First-principles data

crystal	symmetry	experiment	theory	ΔHf [eV atom⁻¹]
Li2TaC2	P-3m1	-	PBE	0.04
EuBiO₄	C2/c	-	r2SCAN+rVV10	-1.98
SrAg₅	P6/mmm	-	r²SCAN	-0.18
YZnAl	P6₃/mmc	-	r²SCAN	-0.51
Cs3Se2Cl	P-62m	-	HSEsol	-1.37
MoNiP	Pnma	-	PBE	-0.54
Na₂Be₂O₃	I2₁3	-	HSE06	-2.15
MgFe4Ge2	P42/mnm	-	PBE	-0.05
Y4Hf3O12	P-1	-	r²SCAN	-3.88
Y₃NiZn₃Si₂	P6̄2m	-	r²SCAN	-0.64
Na₂NiTi₅O₁₂	Pm	-	r2SCAN+rVV10	-2.94
cubic CaGeO₃ perovskite	Pm3̄m	CaGeO3 (P-1): formation enthalpy = -1280 kJ/mol (298 K, thermochemical tables)	r2SCAN+rVV10	-2.50
RbNiWCl6	Pmc21	-	r2SCAN+U+rVV10	-1.28
PdO₂	Pnma	-	PBE	-0.34
Cs₂Ag₃InSe₄	P4₂/nnm	-	r2SCAN+rVV10	-0.77
GeBPO₆	P1	-	HSE06	-2.12